DFT-r2SCAN gives rhombohedral ScLu₂YO₆ in #146 a hole effective mass (harmonic mean over directions) of 1.257 m₀.
DFT-PBEsol gives Pt4SiGe in P-6m2 an average DOS within approximately ±0.2 eV of the Fermi level of 0.464 states/eV per atom.
PET-OMat-S (machine-learned potential) gives orthorhombic CoRu₃ in #25 a formation enthalpy of 0.09 eV atom⁻¹.
DFT-PBEsol predicts that cubic FeNi in #221 has an average DOS within approximately ±0.2 eV of the Fermi level of 1.554 states/eV per atom, a mean Fermi velocity ⟨vF⟩ of 2.401 10⁵ m/s, a spin polarisation in the vicinity of the Fermi level of -83.17 % and a maximum local spin moment of 2.675 μ_B. When FeNi (alloy, Fm-3m) is measured, the ordered moment is 2.6 μB (for Fe, neutron diffuse scattering).
DFT-PBE gives monoclinic CoCrSi₆P₆ in #4 an a of 6.028 Å, a b-axis lattice constant of 5.822 Å, a unit-cell parameter c of 13.06 Å and an interaxial angle β in the conventional cell of 90.60 degrees.
DFT-r2SCAN gives orthorhombic AlGa₃P₂As₂ in #38 (under uniaxial strain of -1.2% in the [010] direction) a computed lowest direct bandgap of 1.490 eV.
DFT-PBE gives zinc-blende CdSe in F-43m (on the lattice of CdS) a mean NN distance of 2.569 Å and a mean distance between the selenium site and the 4 closest atoms of 2.569 Å.
DFT (LDA) gives orthorhombic Pt₂Fe₅Ru in #65 an average DOS within approximately ±0.2 eV of the Fermi level of 1.457 states/eV per atom, a spin polarisation in the vicinity of the Fermi level of -0.61 % and a maximum local spin moment of 2.652 μ_B.
DFT (LDA) predicts that hexagonal TaYSe₄ in #187 has an average DOS within approximately ±0.2 eV of the Fermi level of 1.098 states/eV per atom.
DFT-PBEsol gives monoclinic Al₇GaP₈ in #6 (under uniaxial strain of -2% in the [010] direction) a hole effective mass (harmonic mean over directions) of 0.414 m₀, an E_strained − E_unstrained of 3.288 meV/atom and a longitudinal stress in uniaxial tension (+) or compression (−) of -2.596 GPa.
mBJ predicts that rhombohedral HgBa₂B₂O₆ in #166 (remark: doubtful) has a hole effective mass (harmonic mean over directions) of 1.504 m₀.
DFT-PBEsol gives hexagonal GaInO₃ in #194 ((0001) plane strained biaxially by +2%, remaining dimensions unchanged) a computed lowest direct bandgap of 1.430 eV. In experiments on unstrained GaInO3 (β-Ga2O3 type, C2/m), the band gap is 3.3 eV (approximate).